Calculated properties

Within PET-MAD-S 1.6 (machine-learned potential), TaRh₂Al (P4/mmm, no. 123) is found to have an elastic tensor component C44 of 94.10 GPa, a Poisson's ratio ν_H in the Hill approximation of 0.306, a polycrystalline P-wave velocity of 5.238 km s⁻¹, a speed of sound (shear waves, polycrystal) of 2.771 km s⁻¹ and an elastic Debye temperature θ_D of 378.1 K. As measured, C9H8BrNO2 (P-1) at ambient pressure has a volume of 11.08 Å³/atom (296 K, diffraction). Within r2SCAN+D3(BJ), C₉H₈BrNO₂ (P1̄, no. 2) (at 2 gigapascals) (remark: doubtful: the cell isn't fully relaxed) is found to have a cell volume per atom of 9.1 Å^3/atom. Hf₂FePtSb₂ (I4̄2d, no. 122) (under biaxial strain of -2.4% in the (001) plane) was studied in r2SCAN+rVV10, where its calculated lowest direct bandgap equals 1.612 eV. Within PET-MAD-S 1.6 (machine-learned potential), Zn₂Pb₂AsP₂Sb (P1, no. 1) is found to have a lowest q = 0 optical phonon frequency ν_opt (minus sign if imaginary) of 52.98 cm^-1. KTlCl4 (I41/a) (+4.5% biaxial strain in the (100) plane) was studied in r2SCAN-L, where its calculated lowest direct bandgap equals 2.623 eV. SnPt2S2Se4 (P3m1) was studied in r2SCAN+D3(BJ), where its DOS near E_F (about ±0.2 eV) equals 0.090 states/eV per atom. Measurements on Ga2O3 (β, C2/m) find a smallest direct gap of 4.9 eV (ARPES). Within r2SCAN+D3(BJ), Ga2O3 (Pnma) is found to have a calculated lowest direct bandgap of 2.263 eV. Within PBEsol, β-lithium orthotantalate is found to have an electron effective mass m* of 1.49 mₑ. Within PET-MAD-S 1.6 (machine-learned potential), WSiC2 (R3m) (-0.8% uniaxial strain along [1-100]) is found to have a cell volume per atom of 11.3 Å^3/atom. Na2BiFeO4 (P2/m) was studied in PBEsol, where its magnetic moment equals 0.00 μB per atom. wolframite-type nickel molybdate was studied in optB88-vdW, where its magnetic moment equals 0.33 μB per atom. Within r2SCAN, InAlSb₂ (R3m, no. 160) (under biaxial strain of -1% in the (0001) plane) (remark: doubtful) is found to have an electron effective mass m* of 0.06 mₑ. As measured, NaH6PO6 (P212121) at ambient pressure has a density of 1.91 g/cm³ (given as specific gravity). As measured, NaH6PO6 (P212121) has a = 6.606, b = 7.275, c = 11.384 Å (diffraction, on the paper's own axes). NaH₆PO₆ (P2₁2₁2₁, no. 19) (at 7.5 gigapascals) was studied in r2SCAN, where its cell parameter a equals 5.734 Å, its lattice parameter b equals 6.805 Å, its crystallographic density D_x equals 2.375 g/cm^3, its mean nearest-neighbour (NN) spacing equals 1.181 Å, its smallest first-neighbour distance of sodium equals 2.199 Å and its longest Na–neighbour distance in the first coordination sphere equals 2.286 Å. When WV2O6 (P42/mnm) is measured, the ordered moment is 0.9 μB (for V, neutron powder diffraction). Within r2SCAN, WV₂O₆ (P4₂/mnm, no. 136) is found to have a DOS near E_F (about ±0.4 eV) of 0.368 states/eV per atom, a spin polarization near the Fermi level of 99.21 % and a largest on-site spin moment of 1.566 μ_B. Within r2SCAN, IrNiSi4 (R-3m) (+1.6% uniaxial strain along [0001], other dimensions held) is found to have a mean nearest-neighbour (NN) spacing of 2.379 Å, a smallest first-neighbour distance of silicon of 2.353 Å and a longest Si–neighbour distance in the first coordination sphere of 2.756 Å. ScRuSn₅ (P4/mmm, no. 123) was studied in HSE06, where its lowest q = 0 optical phonon frequency ν_opt (minus sign if imaginary) equals -61.29 cm^-1.